{"formula": "AgCuZn2", "sg": "I-4m2", "case": "neutral Cu-on-Zn antisite (site 1 of 2), 36-atom cell, from the pure elements", "xc": "PET-OMat-S (machine-learned potential)", "E_form [eV]": 0.18}
{"formula": "AgBiSF₂", "sg": "Cmcm", "case": "Sb_S center, 1 out of 6", "xc": "r2SCAN meta-GGA", "a [Å]": 3.867, "b lattice parameter [Å]": 14.34, "c [Å]": 7.283, "⟨dNN⟩ (dopant site, 2-fold coordination) [Å]": 2.608, "relative change in volume per atom [%]": 2.426}
{"formula": "Co₄Pd₂PtMn₂", "sg": "C2/m", "xc": "GGA-PBEsol", "ΔEf [eV per atom]": 0.06}
{"formula": "scheelite-type CaMoO4", "sg": "I41/a", "case": "Pd substituting for Ca, 1 in 4", "measured": "undoped CaMoO4 (I41/a): band gap = 3.87 eV (powder, optical band gap)", "xc": "GW (G₀W₀@HSE06)", "computed largest eigenvalue gap in the neighborhood of the Fermi level [eV]": 4.001, "computed ε(lowest unoccupied) − ε(highest occupied) [eV]": 4.001}
{"formula": "PbCN₂", "sg": "Pnma", "case": "two-dimensional structure, 1-layer", "xc": "rev-vdW-DF2", "E_vac − E_VBM [eV]": 4.64}
{"formula": "SrZn₃", "sg": "C2/m", "case": "(100)-oriented surface, 15.2 Å thick", "xc": "GGA-PBEsol", "work function φ [eV]": 3.06}
{"formula": "Zr₄AuAs", "sg": "P4/mcc", "case": "(101)-oriented surface, 4.2 Å thick", "xc": "r2SCAN meta-GGA", "density of states N(E) averaged over approximately EF ± 0.2 eV [states/eV per atom]": 1.053}
{"formula": "AlB₂", "sg": "P6/mmm", "case": "Cu_Al center, 1 out of 8", "xc": "MS-B86bl", "ΔE_sub [eV]": 0.54}